[PBEsol+D3(BJ)] RbKAlF5 in Pmmm, Tl substituting for K, 1 in 4 (remark: doubtful: it includes the strain energy of another functional's geometry): substitution energy E_sub = 2.80 eV
[DFT-PBEsol] ordered CdSe0.8Te0.2 in I-4, (100) slab, 19.5 Å film: surface energy = 0.60 J/m^2
[DFT-HSE06] Ruddlesden–Popper Ti2Sr3O7 in I4/mmm: theoretical maximum gap around the Fermi energy = 3.414 eV, theoretical HOMO-LUMO energy gap ΔE_HL = 3.414 eV; vs expt.: band gap 3.22 eV (powder, photoelectrochemical photocurrent spectrum)
[PET-OMAD-S+D3(BJ) (machine-learned potential)] BiSb7S12 in Pm: E_form = -0.44 eV per atom
[DFT-r2SCAN] SrCoRuGe2 in I-4m2, (100) surface, 6.2 Å film: surface energy = 1.57 J/m^2
[AM05] Al5Co2 in P6_3/mmc, Zn replacing Co (Zn_Co) (6-fold site), 1 in 8 (remark: doubtful: it includes the strain energy of another functional's geometry): substitution energy E_sub = 2.64 eV
[DFT-HSE06] MgTi2C in P63/mmc, (10-10) surface, 13.3 Å film: theoretical bandgap energy = 0.00 eV
[DFT-HSE06] In2Al2PAs3 in P3m1, (11-20) surface, 6.2 Å film: surface energy = 0.59 J/m^2
[DFT-r2SCAN] Cu2MgSiSe4 in I-42m, (100) slab, 5.7 Å film (remark: doubtful: the cells may differ in a second way, such as a distortion that only some of them made, so their differences needn't come from the stated change): electron affinity = 2.92 eV
[DFT-r2SCAN] β-MoB in Cmcm, Au substituting for Mo, 25% Au: density of states within about 0.4 eV of the Fermi energy = 0.341 states/eV per atom
[WC] A15 Mo3Ge, Nb replacing Ge (Nb_Ge), 25% Nb: density of states within about 0.4 eV of the Fermi energy = 0.586 states/eV per atom
[TM] Cu2LiCsBr4 in I222: theoretical maximum gap around the Fermi energy = 2.335 eV, theoretical HOMO-LUMO energy gap ΔE_HL = 2.335 eV
[N12-SX] Hg4MgSeTe4 in Imm2: theoretical minimum direct energy gap = 0.250 eV
[DFT-HSE06] ZnAgTi4 in P4/mmm: density of states within about 0.4 eV of the Fermi energy = 0.460 states/eV per atom
[DFT-r2SCAN] AlGa2In4As7 in Cm, neutral Ga vacancy (V_Ga) (site 1 of 2), 42-atom cell: mean outward relaxation of the nearest neighbours around the defect = -0.565 Å, maximum host-atom displacement = 2.146 Å
[DFT-PBEsol] SnHfSe2Te2 in C2/m, (100) slab, 6.2 Å film: density of states within about 0.2 eV of the Fermi energy = 0.274 states/eV per atom